Simulation summary

We ran r2SCAN on a wolframite-type WNiO4(001) slab (film thickness 7.4 Å) and found that its electron affinity is 5.4 eV.

When an ultrathin sheet of ZrTiNTe2 [R3m, no. 160] (1L) is calculated with LDA, the calculated band gap is 0.0 eV.

We ran LDA on a HfSnS3(010) slab [Pnma, no. 62] (film thickness 3.7 Å) and found that its electron affinity is 4.5 eV.

When TiZr3O8 [I-42m, no. 121] is calculated with PBEsol, the formation energy is -3.4 eV per atom.

When a (010) surface slab of SnCd2O4 (~10 Å thick) is calculated with PBEsol, the ionization potential is 5.9 eV.

We ran PET-OMat-S (machine-learned potential) on Pb on the Al site (site 2 of 3) in Al6Ga [R-3m, no. 166] (site fraction 1/24) and found that its substitution energy is 1.5 eV.

When neutral Si on the C site (site 2 of 2) in Si6GeC5 [P31m, no. 157] (36-atom host supercell) is calculated with WC, the calculated widest gap near the Fermi level is 1.217 eV and the calculated gap between filled and empty levels is 1.217 eV.

When Ga3AlO6 [R3] is calculated with PBE0@PBE, the calculated band gap is 5.9 eV. Measurements on Al0.5Ga1.5O3 (alloy, monoclinic beta, C2/m) find a band gap of 5.15 eV (film, XPS energy loss onset).

We ran PBEsol on Sn4S3Se3Te2 [Pm, no. 6] and found that its density of states within about 0.4 eV of the Fermi level is 0.197 states/eV per atom.

When Sb substituting for Sn in wurtzite SnC [P63mc] (1 in 18) is calculated with rev-vdW-DF2, the calculated widest gap near the Fermi level is 0.877 eV and the calculated gap between filled and empty levels is 0.000 eV.

When TiTaSi2 [P-6m2] is calculated with r2SCAN, the density of states within about 0.4 eV of the Fermi level is 0.465 states/eV per atom.

When Bi4S5Te [C2/m, no. 12] is calculated with PBE+D3, the volume is 28 Å³ per atom.

We ran LDA on a neutral Cs-site vacancy (site 1 of 4) in WCs4SeO6 [P3, no. 143] (36-atom supercell, elemental reference states) and found that its formation energy is 3.6 eV.

We ran SevenNet-l3i5 (machine-learned potential) on CoIrGeSi [P21, no. 4] and found that its volume is 13 Å³ per atom.

We ran LDA on a Li3Cl2I(110) slab [I4/mmm, no. 139] (film thickness 13.7 Å) (remark: doubtful: it includes the strain energy of another functional's geometry) and found that its surface energy is 0.1 J/m².

When neutral interstitial Al in dhcp Al [P63/mmc, no. 194] (48-atom supercell, elemental reference states) is calculated with PBEsol, the formation energy is 2.9 eV.